DFT results

r2SCAN+U fit to orders, Monte Carlo predicts that NiO (P63/mmc) (transition: Néel) has a Néel temperature TN from a fit to the energies of magnetic orderings of 306 K. Experiment gives NiO (Fm-3m) a Néel temperature of 525 K (approximate).
r2SCAN+U fit to orders, Monte Carlo gives NiFe2O4 (C2/m) (transition: Néel) a Néel temperature TN from a fit to the energies of magnetic orderings of 683 K.
r2SCAN+U fit to orders, Monte Carlo gives Co3O4 (Fd-3m) (transition: Néel) a Néel temperature TN from a fit to the energies of magnetic orderings of 29 K. Experiment gives it a Néel temperature of 30 K (spinel, bulk).
r2SCAN fit to orders, Monte Carlo gives K2Ba3Nb2Re2O13 (Cmcm) (transition: Néel) a Néel temperature TN from a fit to the energies of magnetic orderings of 159 K.
r2SCAN+U fit to orders, Monte Carlo predicts that Fe2VO5 (C2/c) (transition: Néel) has a Néel temperature TN from a fit to the energies of magnetic orderings of 263 K.
r2SCAN fit to orders, Monte Carlo gives hollandite-type MnO2 (transition: Néel) a Néel temperature TN from a fit to the energies of magnetic orderings of 95 K. As measured, it has a Néel temperature of 24.5 K (α, bulk).
r2SCAN fit to orders, Monte Carlo predicts that CaTcO3 (R-3c) (transition: Néel) has a Néel temperature TN from a fit to the energies of magnetic orderings of 687 K. Experimentally, CaTcO3 (Pnma) has a Néel temperature of 800 K (roughly, by neutron diffraction).